DFT results

With TASK, we obtain for Ba2CPNI2 [Cm] an E_onset (α = 10 μm⁻¹) of 3.887 eV, a spectral reflectance at 589 nm of 10.42 %, a RI at 589 nm of 1.954, a k at 589 nm of 0.000, a RI at 193 nm of 1.908 and a k at 193 nm of 0.506.
Measurements on AlAs (F-43m) find a band gap of 2.16 eV (approximate). Calculations on NiAs-type AlAs [P63/mmc] with sX-LDA yield a theoretical VBM–CBM gap of 0.0 eV.
Calculations on SnPb3Se2Te2 [Cm] with DFT-PBEsol yield a formation enthalpy of -0.4 eV atom⁻¹.
Calculations on SrLiCuO2 [Imma] (1 + 1 superlattice) with DFT (r2SCAN) yield an average volume per atom of 14 Å^3/atom.
Calculations on Cu3Ti [Pmmn] with AM05 (remark: doubtful: it includes the strain energy of another functional's geometry) yield a formation enthalpy of -0.1 eV atom⁻¹.
With MACE-MPA-0 (machine-learned potential), we obtain for CuCo2Ru3 [P3m1] a C44 of 84.78 GPa, a highest Γ-point phonon frequency of the simulation cell of 243.2 cm-1, a Poisson's ratio (Hill) of 0.288, a polycrystalline longitudinal sound velocity of 5.936 km s⁻¹, a polycrystalline shear wave velocity of 3.241 km s⁻¹ and an elastic-constant Debye temperature TD of 459.5 K.
Calculations on HfZrZnN [C2/m] (2 + 2 superlattice) with PET-OMat-S (machine-learned potential) yield a formation enthalpy of -1.1 eV atom⁻¹.
Calculations on GaAlAg2O4 [P-6m2] ((2,2) superlattice) with TPSSh yield a theoretical VBM–CBM gap of 1.8 eV.
With SevenNet-0 (machine-learned potential), we obtain for Pb2MgCaSr2 [P2_1/c] ((2,2) superlattice) a compression modulus of 29 GPa.
With PET-OMat-S (machine-learned potential), we obtain for PtNiTi4 [P4/nmm] ((2,2) superlattice) an average volume per atom of 15 Å^3/atom.
In experiments on AuTi (Pm-3m), the volume is 17.23 Å³/atom (diffraction). Calculations on B19 AuTi with DFT-PBEsol yield an average volume per atom of 16 Å^3/atom.
With EAM (force field), we obtain for CoNiCuAl3 [Pmma] (2 + 2 superlattice) an average volume per atom of 13 Å^3/atom.
Calculations on Ga2Al2WCrTi4 [P2/m] ((2,2) superlattice) with DFT-PBEsol yield an average volume per atom of 16 Å^3/atom.
With optB88-vdW, we obtain for Lu2H2ClI3 [P3m1] a hole effective mass (harmonic mean over directions) of 1.089 m0.
Calculations on TiZrSe2H2Br2 [R3m] ((2,2) superlattice) with rev-vdW-DF2 yield a formation enthalpy of -1.1 eV atom⁻¹.
With optB88-vdW, we obtain for MgIr2Sn2 [Pmmn] (remark: doubtful: it includes the strain energy of another functional's geometry) a formation enthalpy of -0.3 eV atom⁻¹.